Simulation summary

formula & space group & system & theory & average volume per atom [Å^3/atom] & measured \\
\hline
PbSn2ZnS4 & #25 & - & PBEsol & 22.8 & - \\
Ta3Cr2 & #139 & +1.2% (001) biaxial strain & PBEsol & 15.2 & - \\
CuIn2Bi & #160 & +1.2% (0001) biaxial strain & r²SCAN & 25.0 & - \\
face-centered cubic Pt & - & [001] axis strained uniaxially by -2.4% & PBEsol & 15.1 & unstrained Pt (Fm-3m): volume = 15.08 Å³/atom (diffraction) \\
Ga3Al5P7As & R3m & - & PBEsol & 20.6 & - \\
PuOF & #129 & - & PET-OMat-S (machine-learned potential) & 15.0 & - \\
Mn3Co & #194 & - & PBEsol & 10.2 & - \\
Mg3NbO4 & #65 & - & SevenNet-0 (machine-learned potential) & 10.2 & - \\
Al2Se5 & #12 & at a pressure of 3 GPa & rVV10 & 23.4 & - \\
Y2Ga2Se & R-3m & +1.5% biaxial strain in the (0001) plane & r²SCAN & 22.7 & - \\
WAs2 & #36 & - & PET-MAD-S 1.6 (machine-learned potential) & 17.2 & - \\
Na2SnBrI3 & I4mm & at 6 GPa & HSE06 & 33.6 & - \\
Mg3Y4Co2 & #10 & - & PBEsol & 23.0 & - \\
ordered Y2Hf0.5Zr1.5O7 & #166 & +3% (0001) biaxial strain & PBEsol & 13.4 & - \\
Co4PtAl5 & #123 & +0.8% (001) biaxial strain & PBEsol & 12.0 & - \\
Nb3Ag4 & I4/mmm & - & PBEsol & 17.1 & - \\
AuAgS4 & #13 & - & HSE06 & 21.4 & - \\
Zn2HfZrN4 & P2/m & - & HISS+SOC & 11.1 & - \\
HfFe4Al8 & #139 & at a pressure of 2.5 GPa & LDA & 13.0 & - \\
Al5P2BiSb2 & R3m & - & PBEsol & 26.0 & - \\
NaUO4 & #166 & +3.6% (0001) biaxial strain & HSE12s & 13.6 & unstrained NaUO4 (R-3m): volume = 13.28 Å³/atom (diffraction) \\
La5CoSn & #123 & - & r²SCAN & 29.5 & - \\
ordered Hf0.5Ti1.5CN & #47 & -0.5% (001) biaxial strain & r²SCAN & 10.4 & - \\
cherepanovite (RhAs) & - & [001] axis strained uniaxially by -1.6% & PET-OMAD-S (machine-learned potential) & 15.3 & unstrained RhAs (Pnma): volume = 15.09 Å³/atom (diffraction) \\
Cu2CrSnSe4 & I-42m & - & PET-OMat-S (machine-learned potential) & 24.0 & - \\
LaCoGe6 & #123 & - & PBEsol & 18.8 & - \\
AuHg2AlSe4 & #121 & - & PBEsol & 26.4 & - \\
MnB2 & P6/mmm & - & MS0 & 7.7 & volume = 7.92 Å³/atom (diffraction) \\
ordered Ga0.8Al0.2P & #160 & +1.6% (0001) biaxial strain & PET-OMAD-S+D3(BJ) (machine-learned potential) & 20.1 & - \\
VMn & #74 & - & LDA & 11.2 & VMn (Pm-3m): volume = 12.19 Å³/atom (diffraction) \\
Mg2FeIr4Ge3 & #115 & - & PBEsol & 16.5 & - \\
ZrScFe7 & #8 & - & MACE-MPA-0 (machine-learned potential) & 13.9 & - \\